Simulation summary

Within PBEsol, AgZn3InS5 [P1] (pressure: 3 GPa) (remark: without LO-TO splitting) is found to have a top optical phonon of 362 cm⁻¹.
Within BEEF-vdW, Bi2O2S [Pnnm] (uniaxial strain ∥ [001]: +1%) (remark: without LO-TO splitting) is found to have a top optical phonon of 508 cm⁻¹.
Within PBEsol, SnSi5 [I-4m2] (remark: without LO-TO splitting) is found to have a top optical phonon of 476 cm⁻¹.
Experimentally, unstrained ZnGeP2 (I-42d) has a highest zone-centre phonon of 399 cm⁻¹ (optical phonon spectroscopy). chalcopyrite-type ZnGeP2 (shear strain of +2.25% between the [100] and [001] directions) was studied in r2SCAN (remark: without LO-TO splitting), where its top optical phonon equals 395 cm⁻¹.
Within MACE-MPA-0 (machine-learned potential), CdSe [P42/mnm] (shear strain of +2.4% between the [110] and [001] directions) (remark: without LO-TO splitting) is found to have a top optical phonon of 178 cm⁻¹.
2H-VSe2 [P63/mmc] was studied in rVV10 (remark: without LO-TO splitting), where its top optical phonon equals 319 cm⁻¹.
Au2AgSn [P4/mmm] was studied in PET-OMat-S (machine-learned potential) (remark: without LO-TO splitting), where its top optical phonon equals 148 cm⁻¹.
LaPt2Mg2 [P4/mmm] was studied in r2SCAN (remark: without LO-TO splitting), where its top optical phonon equals 341 cm⁻¹.
Within rev-vdW-DF2, InCl [Cmcm] (remark: without LO-TO splitting) is found to have a top optical phonon of 124 cm⁻¹.
Within MACE-MPA-0+D3(BJ) (machine-learned potential), In3AsS3 [Cm] (uniaxial strain ∥ [001]: +1.5%) (remark: without LO-TO splitting) is found to have a top optical phonon of 330 cm⁻¹.
CaNbO3 [R3c] was studied in PBEsol (remark: without LO-TO splitting), where its top optical phonon equals 715 cm⁻¹.
Within PBEsol, TiSi2-type RuAl2 (uniaxial strain ∥ [010]: +0.75%) (remark: without LO-TO splitting) is found to have a top optical phonon of 471 cm⁻¹.
Ge3SSeTe4 [P3m1] (in the unit cell of Hf3SSeTe4) was studied in r²SCAN+rVV10 (remark: doubtful: this method may have relaxed the cell to another structure than the given one; without LO-TO splitting), where its top optical phonon equals 261 cm⁻¹.
MgHg2Cl6 [C2/m] was studied in PET-OMat-S+D3(BJ) (machine-learned potential) (remark: without LO-TO splitting), where its top optical phonon equals 284 cm⁻¹.
Sc3Ir2Zn [P4/mmm] was studied in HSE06 (remark: without LO-TO splitting), where its top optical phonon equals 339 cm⁻¹.
Within MACE-MPA-0 (machine-learned potential), InGa6P7 [R3m] (ε_biax = -2% in the (0001) plane) (remark: without LO-TO splitting) is found to have a top optical phonon of 372 cm⁻¹.
Within PET-OMat-S (machine-learned potential), BaCaSbBr [R-3m] (remark: without LO-TO splitting) is found to have a top optical phonon of 179 cm⁻¹.
PtAg2Cu4 [I4/mmm] was studied in MACE-MPA-0 (machine-learned potential) (remark: without LO-TO splitting), where its top optical phonon equals 227 cm⁻¹.
Within PBEsol, BaIn5 [P6/mmm] (remark: without LO-TO splitting) is found to have a top optical phonon of 131 cm⁻¹.
Within r2SCAN, In6N5P [P31m] (remark: without LO-TO splitting) is found to have a top optical phonon of 569 cm⁻¹.
Within r2SCAN, Cu2CdSiSeTe3 [Cm] (-3% uniaxial strain along [100], other dimensions held) (remark: without LO-TO splitting) is found to have a top optical phonon of 382 cm⁻¹.
Within PET-OMat-S+D3(BJ) (machine-learned potential), Al5AsSb4 [I-4] (remark: without LO-TO splitting) is found to have a top optical phonon of 335 cm⁻¹.
antiperovskite Sc3InN (uniaxial strain ∥ [110]: -1.2%) was studied in PET-OMat-S (machine-learned potential) (remark: without LO-TO splitting), where its top optical phonon equals 479 cm⁻¹.
TaRuNiCu [I-4m2] was studied in MACE-MPA-0 (machine-learned potential) (remark: without LO-TO splitting), where its top optical phonon equals 216 cm⁻¹.